Crystal & Symmetry & System & Functional & Remark & Result & experiment \\
\hline
L10 AgAu & - & - & GGA-PBE & - & density of electronic states g(E) within roughly 0.2 eV on either side of the Fermi level 0.287 states/eV per atom; mean carrier speed at the Fermi energy 12.22 10⁵ m/s & - \\
orthorhombic Ti$_{2}$N$_{2}$FBr & Pmm2, no. 25 & - & SevenNet-0+D3(BJ) (machine-learned potential) & - & B$_{0}$ 56 GPa & - \\
berlinite (aluminum phosphate) & - & - & SevenNet-l3i5 (machine-learned potential) & - & V/N 14 Å3/atom & volume = 12.89 Å³/atom (diffraction) \\
LaMnCu5 & Pnma & - & GGA-PBE & - & calculated E$_{g}$ sampled on the k-grid (possibly larger than the full-zone gap, set to 0 when less than 0.1 eV) 0.00 eV & - \\
monoclinic ordered Sn$_{0.1}$Si$_{0.4}$Ge$_{0.5}$ & Cm, no. 8 & uniaxial strain ε = -0.75% along [010] & GGA-PBEsol & - & maximum distance from Sn to its first-shell neighbors 2.622 Å & - \\
monoclinic HfTi$_{2}$IrSi$_{4}$ & Pm, no. 6 & - & GGA-PBEsol & - & V/N 15 Å3/atom & - \\
InSbSeTe$_{2}$ & - & 2D sheet, in-plane strain: +1%, biaxial & HSEsol & doubtful & electron affinity 4.9 eV & - \\
γ-TiCu & - & (110) plane strained biaxially by -0.75% & GGA-PBEsol & - & V/N 14 Å3/atom & unstrained TiCu (P4/nmm): volume = 14.22 Å³/atom (diffraction) \\
Cd2AsBr & R3m & on the lattice of Cd2AsI & PBE+D3(BJ) & without LO-TO splitting & highest-frequency Γ mode without LO–TO splitting 202 cm^-1 & - \\
TaSn3Se5Te3 & Pm & - & vdW-DF-cx & doubtful: it includes the strain energy of another functional's geometry & formation energy per atom -0.2 eV atom⁻¹ & - \\
tetragonal LaPd$_{2}$Ge$_{2}$ & I4/mmm, no. 139 & - & LAK & doubtful: it includes the strain energy of another functional's geometry & formation energy per atom -0.8 eV atom⁻¹ & - \\
orthorhombic ordered Zr$_{0.25}$Ti$_{0.75}$O$_{2}$ & C222, no. 21 & uniaxial strain ε = +3% along [001] & GGA-PBEsol & - & calculated E$_{g}$ (direct) 2.139 eV & - \\
trigonal ordered CdS$_{0.75}$Se$_{0.25}$ & P3m1, no. 156 & - & GGA-PBEsol & - & B$_{0}$ 59 GPa & - \\
Ba3GeSe4 & Pm-3m & - & GGA-PBEsol & - & elastic stiffness constant C$_{44}$ 13.48 GPa & - \\
CaGe2O5 & P-1 & +3% uniaxial strain along [010] & HSE06@PBE & - & calculated energy gap 4.0 eV & - \\
trigonal ZrSSe & P3m1, no. 156 & - & optB88-vdW & without LO-TO splitting & highest-frequency Γ mode without LO–TO splitting 303 cm^-1 & - \\
hexagonal NiSe (nickel selenide) & P6$_{3}$/mmc, no. 194 & constrained to the NiS lattice & PW91 & - & density of electronic states g(E) within roughly 0.2 eV on either side of the Fermi level 0.507 states/eV per atom; mean carrier speed at the Fermi energy 4.671 10⁵ m/s; highest spin moment of any atom 0.000 μ_B & - \\
WMo5N6 & C2/m & - & PET-MAD-S 1.6 (machine-learned potential) & - & B$_{0}$ 298 GPa & - \\
CsKFCl & P4/mmm & - & GGA-PBEsol & - & V/N 32 Å3/atom & - \\
Rb3NaCo2F8 & P-3m1 & - & PBE+U & - & calculated E$_{g}$ sampled on the k-grid (possibly larger than the full-zone gap, set to 0 when less than 0.1 eV) 3.44 eV & - \\
orthorhombic CdMnZnS$_{3}$ & Imm2, no. 44 & - & GGA-PBEsol & - & V/N 21 Å3/atom & - \\
orthorhombic NbW$_{2}$MoSe$_{8}$ & Pmm2, no. 25 & - & PBE+D3(BJ) & - & maximum distance from Se to its first-shell neighbors 2.584 Å & - \\
tetragonal CeCdCuO$_{4}$ & I4mm, no. 107 & uniaxial strain ε = +1% along [110] & SevenNet-0 (machine-learned potential) & - & strain energy 0.940 meV atom⁻¹; tension-positive uniaxial stress 2.346 GPa & - \\
tetragonal Pb$_{3}$ZrNb$_{2}$O$_{9}$ & P4/mmm, no. 123 & +2% biaxial strain parallel to (001), zero out-of-plane strain & PET-OMat-S (machine-learned potential) & - & strain energy 13.27 meV atom⁻¹; mean biaxial stress (tension positive) 7.104 GPa & - \\